At the r2SCAN+rVV10 level, Ga2GeS (I-42d) shows a phononic thermal conductivity κ<sub>ph</sub> parallel to the crystallographic a axis at 300 K from the BTE at the r2SCAN level of 10.82 W m-1 K-1, a BTE-calculated b-direction phonon thermal conductivity κ<sub>ph</sub> at 300 K in r2SCAN of 10.82 W m-1 K-1, a c-axis lattice thermal conductivity at 300 K from the Boltzmann transport equation with r2SCAN of 10.68 W m-1 K-1, a Λ at κ<sub>cum</sub>/κ<sub>L</sub> = 0.5 (r2SCAN phonon BTE, 300 K) of 120.5 nm, an isotopically pure average lattice thermal conductivity at 300 K (r2SCAN, BTE) of 11.01 W m-1 K-1 and a relative weight of four-phonon processes in the scattering of heat-conducting phonons at 300 K (r2SCAN Boltzmann transport) of 9.0 %.
At the HSE06 level, Mg<sub>4</sub>Nb<sub>2</sub>O<sub>9</sub> (P2<sub>1</sub>/c) shows a volume per atom of 10.5 A^3/atom. Measurements on Mg4Nb2O9 (P-3c1) find a volume of 10.79 Å³/atom (diffraction).